Computed values

formula  symmetry  case  experiment  functional  remark  result
elemental iron  I4/mmm  biaxially strained by -1.5% in the (001) plane  Fe (bct, I4/mmm): saturation moment per atom 2.2 μB (40 K, 0.8 nm film on MgO(001), Au capped, polarised neutron reflection)  DFT-r2SCAN  -  net magnetization 0.00 Bohr magnetons per atom
In2Al3P2As3  R3m  at 4 GPa  -  MACE-MPA-0+D3(BJ) (machine-learned potential)  -  lowest Γ-point phonon frequency excluding acoustic modes (imaginary reported as negative) 38.74 cm-1
C15 CaPd₂  Fd3̄m  external pressure of 4.5 GPa  -  DFT-r2SCAN  without LO-TO splitting  highest Γ-point phonon frequency 274 cm-1
CsKCrF₆ (cesium potassium chromium fluoride)  F4̄3m  -  -  DFT (LDA)  -  average volume per atom 16.0 Å^3/atom
wurtzite BP  P63mc  -  BP (zincblende, F-43m): electron mass 0.67 m_e (300 K)  DFT (LDA)  -  electron effective mass 0.33 mₑ
CrNbC (chromium niobium carbide)  P2/m  -  -  PET-OMat-S (machine-learned potential)  -  G_H 107.0 GPa; Hill-averaged Young's modulus 276.9 GPa
Sc2Ni2Sn  P4/mbm  -0.75% uniaxial strain along [001]  unstrained Sc2Ni2Sn (P4/mbm): volume 17.00 Å³/atom (diffraction)  DFT-PBE  -  average volume per atom 17.2 Å^3/atom
WMo₂ intermetallic  C2/m  biaxially strained by +2% in the (001) plane, cell otherwise fixed  -  DFT-PBE  -  density of states N(E) averaged over approximately E_F ± 0.2 eV 0.556 states/eV per atom
cubic caesium lead fluoride  Pm3̄m  uniaxially strained by +0.5% along [001]  -  DFT-PBEsol  without LO-TO splitting  highest Γ-point phonon frequency 162 cm-1
Al₃AsGaP₃  R3m  -  -  DFT-PBEsol  -  m_h* (harmonic average over directions) 0.290 mₑ
RuRhBr₆ (ruthenium rhodium bromide)  P3̄1m  -  -  PBE+D3(BJ)  -  largest local magnetic moment (spin contribution) 0.684 Bohr magnetons
RuIn2  Fddd  -  -  DFT-PBEsol  -  ΔH_f 0.03 eV per atom
Ti₃W₃Sb₂ (titanium tungsten antimonide)  R32  -  -  DFT-PBEsol  -  ΔH_f -0.18 eV per atom
NbSSe  -  nanosheet, +1% in-plane biaxial strain  -  GFN1-xTB (tight binding)  -  density of states N(E) averaged over approximately E_F ± 0.2 eV 1.553 states/eV per atom; energy relative to the unstrained structure 1.603 meV per atom; avg. in-plane σ_2D (tension > 0) 0.691 N/m
Ga5AlAs6  C222  +2% biaxial strain in the (001) plane  -  MACE-MPA-0 (machine-learned potential)  -  energy relative to the unstrained structure 4.881 meV per atom; mean biaxial stress (tension positive) 1.605 GPa
BInN₂  R3m  -  -  PET-OMat-S (machine-learned potential)  -  C11 -183.4 GPa; C12 504.8 GPa; C13 103.5 GPa; C33 488.9 GPa; C44 46.45 GPa